Calculated properties

## AlScInN3 (space group P3m1)
PET-MAD-S 1.6 (machine-learned potential) results
bulk elastic modulus: 156 GPa

## GaInO3 (space group C2/m)
TPSS results
calculated direct band gap: 1.563 eV
experimental value: band gap = 3.3 eV (β-Ga2O3 type, approximate)

## h-barium metatitanate
PET-OMat-S (machine-learned potential) results
remark: without LO-TO splitting
ω_max(Γ): 740 1/cm
experimental value: BaTiO3 (P4mm): highest zone-centre phonon = 515 cm⁻¹ (single crystal, Raman)

## SiGe (space group R-3m), +2% biaxial strain parallel to (10-10)
GFN1-xTB (tight binding) results
remark: without LO-TO splitting
ω_max(Γ): 421 1/cm
experimental value: Si0.5Ge0.5 (diamond-type random alloy, Fd-3m): highest zone-centre phonon = 490 cm⁻¹ (film, 300 K, Raman scattering)

## rock-salt indium(II) selenide
GGA-PBE results
formation energy from the elements: -0.44 eV per atom
experimental value: InSe (rhombohedral, R3m): formation enthalpy = -118 kJ/mol, or -0.6115 eV/atom (298 K)

## α-hexaboron monoxide, uniaxially strained by -4.5% along [0001], zero transverse strain
GGA-PBEsol results
calculated direct band gap: 1.940 eV

## TiZr2Pb3O9 (space group Amm2)
GGA-PBE results
remark: doubtful
effective mass of electrons: 1.34 mₑ

## Al2Co4NbTi (space group P-4m2), -0.5% biaxial strain parallel to (001)
PET-OMat-S (machine-learned potential) results
strain-induced change in total energy: 0.589 meV per atom
mean in-plane stress σ∥ (positive = tensile): -1.463 GPa